DFT results

HSE06 predicts that Bi₃Sr₄Li₄Sb (I4mm) (uniaxial strain ∥ [100]: +0.75%) has an atomic volume of 29.0 Å³/atom. PBEsol gives Bi₄Y₂O₉ (C2/m) an atomic volume of 15.2 Å³/atom. r²SCAN gives SrCaTeO5 (P1) an atomic volume of 15.8 Å³/atom. rVV10 gives C₂H₉N₄O₄Sb (Cc) an atomic volume of 9.6 Å³/atom. OFR2 predicts that InZn₂Ni (P6₃/mmc) has an atomic volume of 15.3 Å³/atom. PET-OMAD-S+D3(BJ) (machine-learned potential) predicts that In4Al3NAs6 (R3m) has an atomic volume of 23.3 Å³/atom. PET-OMAD-S+D3(BJ) (machine-learned potential) predicts that C₂ClNO (P1̄) has an atomic volume of 17.1 Å³/atom. r²SCAN gives Cd₃Mg₂S₃Te₂ (R3m) an atomic volume of 28.2 Å³/atom. PBEsol gives PdCoSi₂ (P4mm) an atomic volume of 12.5 Å³/atom. When SeO2 (P42/mbc) is measured, the volume is 14.58 Å³/atom (139 K, diffraction). optB88-vdW predicts that selenium dioxide (Fm3̄m) has an atomic volume of 11.6 Å³/atom. PET-OMat-S (machine-learned potential) predicts that Co8Al (I4/mmm) has an atomic volume of 11.1 Å³/atom. r²SCAN gives In5P4Sb (I-4m2) an atomic volume of 27.5 Å³/atom. HSE06 predicts that In5As2P2Sb (P1) (P1 order with 44% unlike pairs) has an atomic volume of 28.5 Å³/atom. PET-MAD-S 1.6 (machine-learned potential) predicts that Al₄BN₄As (R3m) (at 1 gigapascals) has an atomic volume of 11.6 Å³/atom. PET-MAD-S 1.6 (machine-learned potential) gives Sc₃GeN₂ (P6₃/mmc) (at 6 gigapascals) an atomic volume of 13.3 Å³/atom. r2SCAN+rVV10 predicts that Ru₂O₂BrF₃ (C2) has an atomic volume of 15.0 Å³/atom. rVV10 gives AlTlIr₄Mn₂ (P4/mmm) (remark: not the ground state) an atomic volume of 15.3 Å³/atom. PET-OMat-S (machine-learned potential) predicts that Cd₃S₂Se (R3m) has an atomic volume of 27.4 Å³/atom. PBEsol predicts that SnCd₂PbSe₄ (Fmmm) has an atomic volume of 24.8 Å³/atom. PET-OMAD-S (machine-learned potential) predicts that YPd2Al (P63/mmc) (+1% biaxial strain in the (0001) plane) has an atomic volume of 18.4 Å³/atom. rev-vdW-DF2 gives Nb₃Te₂ (I4/mmm) an atomic volume of 22.3 Å³/atom. As measured, C6H8N2 (P21/c) at ambient pressure has a volume of 9.55 Å³/atom (294 K, diffraction). rVV10 predicts that C₆H₈N₂ (P2₁/c) (at 1.5 gigapascals) has an atomic volume of 7.9 Å³/atom. r²SCAN gives TiNb₄TaC₃ (Cm) an atomic volume of 13.8 Å³/atom. PBEsol gives GeBi₂Se₂Te₂ (R3̄m) (at 6 gigapascals) an atomic volume of 24.9 Å³/atom.